Sr3PbF8 (Cmmm) was studied in PBE, where its volume equals 17.0 Å³ per atom.
Y2Ni2BiSb (R3m) (-1.5% biaxial strain in the (0001) plane) was studied in PBEsol, where its strain normal to the (0001) plane equals 1.212 %.
K$_2$ClBr (C2/m) (+2.25% shear strain between [100] and [010]) was studied in PBEsol, where its hole mass (harmonic mean over directions) equals 1.563 m_e, its energy relative to the unstrained cell equals 0.773 meV/atom and its shear stress equals 0.338 GPa.
YAlS$_3$ (P6$_3$/mmc) (at 2.5 GPa) was studied in PBEsol, where its enthalpy relative to the Pm-3m structure equals -334.9 meV/atom.
Within PBEsol, tin(IV) oxide (SnO$_2$) (Imma) is found to have a volume of 21.6 Å³ per atom. As measured, SnO2 (P42/mnm) has a volume of 11.91 Å³/atom (diffraction).
Within GFN1-xTB (tight binding), zirconium disulphide (ZrS$_2$) (P2$_1$/c) is found to have a volume of 21.1 Å³ per atom.
NbWSi$_4$ (C2/m) (-3% biaxial strain in the (001) plane) was studied in r2SCAN, where its theoretical band gap equals 0.00 eV.
Within PBE+U, EuPd2As2 (P4/mmm) (remark: doubtful) is found to have a density of states within about 0.2 eV of the Fermi level of 0.412 states/eV per atom and a spin polarisation near the Fermi level of 4.53 %.